Simulation summary

Ruddlesden-Popper TiSr₂O₄, gap: HSE06, wavelength: 589, thickness: 500
functional: r2SCAN with independent particles and HSE06's gap
absorption coefficient at 589 nm: 0.00 per μm
theoretical maximum solar cell efficiency for a film 500 nm thick: 0.2 %
independent-particle electronic dielectric constant: 4.21
Abbe no.: 24.1
lab value: electronic permittivity 4.5 (powder, infrared reflectivity fit)

CoZr₄As₆O₂₄ in R3̄, #148, gap: HSE06, wavelength: 589, thickness: 500
functional: r2SCAN+U with independent particles and HSE06's gap
absorption coefficient at 589 nm: 0.00 per μm
theoretical maximum solar cell efficiency for a film 500 nm thick: 0.0 %
independent-particle electronic dielectric constant: 2.99
Abbe no.: 44.7

Ca₄Ni₃VP₈O₂₈ in P1, #1, gap: own, wavelength: 589, thickness: 500
functional: r2SCAN+U with independent particles and r2SCAN+U's gap
absorption coefficient at 589 nm: 0.00 per μm
theoretical maximum solar cell efficiency for a film 500 nm thick: 5.7 %
independent-particle electronic dielectric constant: 3.04